Calculated properties

According to HSE06+D3(BJ), Hf2TaSe4Te2 [P3m1] (+1% uniaxial strain along [1-100]) has a calculated band gap of 0.00 eV. According to evGW0@r²SCAN, Cd2MgSTe2 [Imm2] has a calculated band gap of 2.00 eV. At the r2SCAN level, BeHg4Se5 [I-4] (biaxially strained by -2% in the (001) plane) (remark: doubtful: the gap is so narrow that the bands may be crossed or inverted) shows a calculated band gap of 0.09 eV. According to r²SCAN+D3(BJ), Hf2SnPtSe8 [P2/m] (-1.2% uniaxial strain along [100]) has a calculated band gap of 0.00 eV. According to PBEsol, LaNRhSi [P4/nmm] has a calculated band gap of 0.00 eV. At the HSE06 level, LuNbSe4 [C2/c] shows a calculated band gap of 0.30 eV. At the WC level, SrSnS2 [P21/m] shows a calculated band gap of 0.56 eV. According to N12, Cu2GaInTe4 [I-42m] (biaxially strained by +0.5% in the (001) plane) (remark: doubtful: the gap is so narrow that the bands may be crossed or inverted) has a calculated band gap of 0.04 eV. As measured, Cu2GaInTe4 (alloy, I-42d) has a band gap of 1.27 eV (film, optical absorption). At the r2SCAN level, MnRh2 [C2/m] (on the lattice of MnPd2) shows a calculated band gap of 0.00 eV. According to r2SCAN, Ga2Ni3W [P4/mmm] has a calculated band gap of 0.00 eV. At the HSE06 level, CaO2 [C2/c] (under uniaxial strain of +3% in the [010] direction, other dimensions fixed) shows a calculated band gap of 5.26 eV. According to HISS+SOC, Cd2ZnTe3 [P3m1] has a calculated band gap of 1.58 eV. According to LAK, Se2SnTe2Zn3 [Amm2] has a calculated band gap of 0.95 eV. According to HSE06, CuScCl4 [I-4] (on the lattice of CuInCl4) (remark: doubtful: it relaxed to a cell whose proportions differ from the given one's by over 8%) has a calculated band gap of 4.02 eV. According to WC, MoNb [C2/m] has a calculated band gap of 0.00 eV. According to HSE06, Al4As5P3Sr6 [P1] has a calculated band gap of 1.89 eV. According to rVV10, H3ISi [Pmn21] (1.5 GPa) has a calculated band gap of 2.58 eV. According to r²SCAN+D3(BJ)-ATM, Al3Hf2Ir3Mg3Zr [Imm2] has a calculated band gap of 1.22 eV. According to HSE06, Al2GaInP4 [R3m] has a calculated band gap of 1.86 eV. According to PBEsol+DMFT, FeInMn2 [F-43m] (cell parameters taken from Mn2FeAl) has a calculated band gap of 0.00 eV. According to PBEsol, Mg3RuSc2 [P4/mmm] has a calculated band gap of 0.00 eV. According to HSE06, GaAl3N2P2 [Pm] (+4.5% uniaxial strain along [001], other dimensions held) has a calculated band gap of 1.24 eV. At the HSE06+D3(BJ) level, As2SSe2 [R-3m] (under biaxial strain of +3% in the (0001) plane, other dimensions fixed) shows a calculated band gap of 0.64 eV. Experimentally, unstrained As2SSe2 (amorphous) has an optical gap of 1.62 eV (298 K, glass; edge at 15% transmission, 0.178 cm thick (absorption about 8 cm-1), optical transmission). According to WC, hexagonal CdSe (2 GPa) has a calculated band gap of 0.52 eV. Experimentally, CdSe (hexagonal, P63mc) at ambient pressure has a band gap of 1.74 eV. At the N12-SX level, Ga4O7Sr [C2/c] (uniaxially strained by +0.8% along [001]) shows a calculated band gap of 4.63 eV. According to HSE06, As2Ba3Br3PSr3 [Cm] has a calculated band gap of 2.04 eV. According to HSEsol, Ba2O6RuSc [Fm-3m] (remark: not the ground state) has a calculated band gap of 1.73 eV. At the DD-r²SCANH level, RbKPdCl4 [Pmmm] shows a calculated band gap of 5.63 eV. According to PBEsol, La2O2S [Pnnm] has a calculated band gap of 2.76 eV. According to r2SCAN, FeAl [Imma] (at 4 GPa) has a calculated band gap of 0.00 eV. Measurements on FeAl (Pm-3m) at ambient pressure find a band gap of 0 eV (metallic, no gap). According to HSE06, Cs3Au2I [Immm] (on the lattice of Cs3Au2Br) has a calculated band gap of 3.21 eV. According to HSE06, La2Zn2GeSn [P-6m2] has a calculated band gap of 0.00 eV.